DFT results

CoRh3Fe2Ga2 (Fmmm) by r2SCAN+rVV10 → atomic volume 12.9 Å³/atom
ScLaRu2Sn2 (P4mm, No. 99) by DFT (PBEsol) → atomic volume 22.7 Å³/atom
WTiRuNi (Pmmm, No. 47) by optPBE-vdW → atomic volume 14.2 Å³/atom
InGaS2 (I4/mcm, No. 140) by DFT (PBEsol) → atomic volume 22.2 Å³/atom
MgZrCo4 (F-43m, No. 216) by AM05 → atomic volume 12.8 Å³/atom
Zr4CO (P2/m) by DFT (r2SCAN) → atomic volume 16.7 Å³/atom
ZrCo2P2 (P-3m1, No. 164) by MACE-MPA-0 (machine-learned potential) → atomic volume 14.1 Å³/atom
Be2Nb (P6/mmm) by hybrid DFT (HSE06) → atomic volume 11.5 Å³/atom
Mg2TeSe (P4/mmm, No. 123) by PET-OMat-S (machine-learned potential) → atomic volume 23.9 Å³/atom
C15 LaNi2 (Fd-3m, No. 227) by MACE-MPA-0 (machine-learned potential) → atomic volume 16.6 Å³/atom; vs expt.: volume = 16.80 Å³/atom (diffraction)
BaAu3 (R-3m) by r2SCAN+SOC → atomic volume 26.1 Å³/atom
Sn3Se4Te2 (P3m1, No. 156), under 1 GPa by HSE06+D3(BJ) → atomic volume 25.7 Å³/atom
CuAgB2S4 (I-4, No. 82), biaxial ε_∥ = +1.2%, (100) plane by PET-OMat-S+D3(BJ) (machine-learned potential) → atomic volume 14.9 Å³/atom
Hg2ZnSeTe2 (Imm2, No. 44) by r2SCAN+D3(BJ)+SOC → atomic volume 30.2 Å³/atom
LuOsSi3 (I4mm) by hybrid DFT (HSE06) → atomic volume 16.8 Å³/atom
Sc2PBi (P6_3/mmc, No. 194), under 1.5 GPa by vdW-DF3-opt1 → atomic volume 21.4 Å³/atom
Cd2Hg2SSeTe2 (Cmm2, No. 35) by optB88-vdW → atomic volume 32.8 Å³/atom
Rb2WOCl5 (I4mm, No. 107), ε_[001] = -0.75%, uniaxial by DFT (PBEsol) → atomic volume 26.2 Å³/atom
SrSn5Te6 (C2/m, No. 12) by DFT (PBEsol) → atomic volume 32.1 Å³/atom
ZrRu4Zn2Ge (P4/mmm, No. 123) by rSCAN → atomic volume 14.4 Å³/atom
CdHgZn2Se4 (P3m1, No. 156), under 6 GPa by PET-OMat-S (machine-learned potential) → atomic volume 24.3 Å³/atom
CN (Pnnm, No. 58) by mBEEF → atomic volume 6.2 Å³/atom
Hf2RuCu (Fm-3m, No. 225), ε_[110] = -1.6%, uniaxial by DFT (r2SCAN) → atomic volume 16.8 Å³/atom
RbZnAs (P6_3/mmc, No. 194) by r2SCAN+D3(BJ) → atomic volume 27.6 Å³/atom
MgScZnPt (P4mm) by DFT (PBEsol) → atomic volume 17.1 Å³/atom
BaSnZnSb2 (Cmc21) by HSE03 → atomic volume 31.7 Å³/atom
Co2PtNiAlSi (I2_12_12_1, No. 24), biaxial ε_∥ = -0.5%, (100) plane by hybrid DFT (HSE06) → atomic volume 13.1 Å³/atom
Pb7Sn3 (C2/m), -2% biaxial strain in the (001) plane by hybrid DFT (HSE06) → atomic volume 29.5 Å³/atom
V5Si (Cmmm, No. 65) by r2SCAN+rVV10 → atomic volume 12.9 Å³/atom
CaZn2P2 (P-3m1, No. 164), ε_[11-20] = +3%, uniaxial by optB88-vdW → atomic volume 19.8 Å³/atom; vs expt.: unstrained CaZn2P2 (P-3m1): volume = 19.31 Å³/atom (diffraction)
Ni6Te3Se (R3, No. 146) by MACE-MPA-0 (machine-learned potential) → atomic volume 17.0 Å³/atom
Cs2SiP2 (Ibam, No. 72) by DFT (r2SCAN) → atomic volume 33.4 Å³/atom; vs expt.: volume = 32.66 Å³/atom (diffraction)